[r²SCAN+rVV10] trigonal ordered GaSe0.5S0.5 in P-3m1: average Bader volume of Ga = 16.4 Å3, average Bader volume of Se = 30.8 Å3, average Bader volume of S = 28.7 Å3
[DFT (r2SCAN)] tetragonal BaMg4Ge2Si in P4/mmm: cell volume per atom = 23.3 Å3/atom
[DFT (r2SCAN)] CaBi2O6 in P42/mnm: Pugh's ratio B/G = 2.18, speed of sound (longitudinal) = 5.29 km/s, transverse elastic wave velocity vt = 2.82 km/s, Debye sound velocity vD = 3.15 km/s, ΘD = 388 K, κL,min = 1.0 W m-1 K-1
[DFT (r2SCAN)] tetragonal Rh5Pt in P4/mmm: average Bader volume of Rh = 13.7 Å3, average Bader volume of Pt = 15.6 Å3
[DFT (r2SCAN)] hexagonal TiNiGa in P-6m2: L* = 77, CIE 1976 a* coordinate = -2, CIE b* = 2, C* value in CIELAB color space = 2
[DFT (r2SCAN)] monoclinic Na3Sc2NpS6 in C2/m: effective hole mass along a direction 3° from the a axis = 3.2 m_e, m* of holes at 3° from the normal to (001) = 25 m_e, m*h,b = 33 m_e
[r²SCAN+rVV10] monoclinic AgTiTe3 in P21/m: real part ε1 of the complex permittivity for 633 nm light = -1.9, optical dielectric constant (imaginary part, 633 nm) = 10
[r²SCAN+rVV10 shifted to the HSE06 gap] orthorhombic BaCaMgTe3 in Cmcm: long-wavelength index of refraction = 2.44, electronic dielectric constant = 5.97, n at 589 nm = 2.63, optical birefringence (λ → ∞) = 0.008, 589 nm birefringence = 0.018, threshold energy for direct absorption of 1 per micrometer = 2.88 eV
[DFT (r2SCAN)] ZrCoB4 in Pbam: Zr-site Vzz = 1.21 ×10²¹ V/m², η of the EFG at Zr = 0.92, unsigned quadrupole coupling constant (QCC) of Zr = 5.14 MHz, max. NQR freq. (Zr) = 1.38 MHz, Co-site Vzz = 3.75 ×10²¹ V/m², η of the EFG at Co = 0.76
[r²SCAN+rVV10] monoclinic Tl2PuSe3 in P21/m: Pu-site μ_spin magnitude (incl. SOC) = 3.98 Bohr magnetons
[r²SCAN+rVV10] monoclinic Sr3GdSb3 in Cc: electron effective mass along b = 1.0 m_e, me* at 17° from the (100) plane normal = 1.2 m_e, electron mass 17° off the c-axis = 2.5 m_e
[DFT (r2SCAN)] Ti4AlSb in C2/m: net magnetization = 0.11 μ_B/atom
[DFT (r2SCAN)] Y2Ru3Pd in R-3m: calculated band gap = 0.00 eV
[DFT (r2SCAN)] orthorhombic NaYb(CO3)F2 in Pnma: volumetric mass density = 5.00 g/cm^3
[r²SCAN+U] rhombohedral K2MnU3O11 in R-3c: cell volume per atom = 14.7 Å3/atom; vs measured: volume = 14.58 Å³/atom (296 K, diffraction)
[DFT (r2SCAN)] monoclinic Sr4Zr4O11 in Pm: r2SCAN gap without SOC = 0.21 eV